DFT-PBEsol gives monoclinic Co2PdFe (space group P21/m, no. 11) a mean atomic volume of 12 Å³ per atom.
SevenNet-l3i5+D3(BJ) (machine-learned potential) gives CsSrCl3 (space group Cmcm) a mean atomic volume of 34 Å³ per atom.
revPBE predicts that hexagonal Au2AlSn (space group P-6m2, no. 187) (ε_[0001] = -1.5%, uniaxial) has a mean atomic volume of 22 Å³ per atom.
PET-OMat-S (machine-learned potential) gives orthorhombic HfWTi2O8 (space group Pmmm, no. 47) ((001) plane strained biaxially by +1.6%) a mean atomic volume of 12 Å³ per atom.
DFT-PBE gives monoclinic Ga2AlAs3 (space group Cm, no. 8) a mean atomic volume of 24 Å³ per atom.
PBE+D3(BJ) gives monoclinic Cd3HgSe4 (space group Pm, no. 6) a mean atomic volume of 29 Å³ per atom.
DFT-PBEsol gives 2H-silicon ((0001) plane strained biaxially by +1.2%) a mean atomic volume of 20 Å³ per atom. Measurements on unstrained Si (Fd-3m) find a volume of 20.02 Å³/atom (298 K, diffraction).
DFT (LDA) gives orthorhombic In2GaPAs2 (space group Immm, no. 71) a mean atomic volume of 21 Å³ per atom.
DFT-PBEsol predicts that NiAs-type CuSn has a mean atomic volume of 18 Å³ per atom. As measured, it has a volume of 19.33 Å³/atom (diffraction).
PET-MAD-S 1.6 (machine-learned potential) predicts that Ge5Si (space group Imm2) has a mean atomic volume of 22 Å³ per atom.
DFT-PBEsol gives rhombohedral SiC3 (space group R3m, no. 160) a mean atomic volume of 8 Å³ per atom.
DFT-PBE gives monoclinic HfZrSi2O8 (space group P2, no. 3) a mean atomic volume of 11 Å³ per atom.
PET-OMat-S (machine-learned potential) gives cubic Ni2ZnGe (space group Fm-3m, no. 225) a mean atomic volume of 12 Å³ per atom.
PET-OMat-S (machine-learned potential) predicts that trigonal GaAlNP (space group P3m1, no. 156) (at 6 gigapascals) has a mean atomic volume of 15 Å³ per atom.
DFT-PBE gives cubic K2BiNbO6 (space group Fm-3m, no. 225) a mean atomic volume of 14 Å³ per atom.
DFT-PBE predicts that tetragonal HZO (HfZrO4) (space group P-4m2, no. 115) (ε_[001] = -0.5%, uniaxial) has a mean atomic volume of 11 Å³ per atom.
PET-OMat-S (machine-learned potential) gives monoclinic SnSi4Ge5 (space group Cm, no. 8) (ε_[010] = +1.5%, uniaxial) a mean atomic volume of 23 Å³ per atom.
DFT-PBE gives rhombohedral KBiO2 (space group R-3m, no. 166) a mean atomic volume of 18 Å³ per atom. As measured, KBiO2 (C2/c) has a volume of 18.92 Å³/atom (diffraction).
DFT-PBEsol gives rhombohedral TlBPAs (space group R3m, no. 160) ((11-20) plane strained biaxially by -3%) a mean atomic volume of 19 Å³ per atom.
DFT-PBEsol predicts that monoclinic SnZnSi2O6 (space group C2/c, no. 15) ((100) plane strained biaxially by +1.5%) has a mean atomic volume of 14 Å³ per atom.
DFT-PBEsol gives monoclinic In2Ga2PAs3 (space group Pm, no. 6) a mean atomic volume of 25 Å³ per atom.
DFT-r2SCAN gives defect chalcopyrite ZnGa2S4 (space group I-4) (-1% biaxial strain in the (001) plane) a mean atomic volume of 21 Å³ per atom.
AM05 gives Cu2MgSnS4 (space group P-3m1) (at 2 GPa) a mean atomic volume of 21 Å³ per atom.
DFT-PBEsol gives ZnGa6SiN8 (space group Pm) (at 6 GPa) a mean atomic volume of 11 Å³ per atom.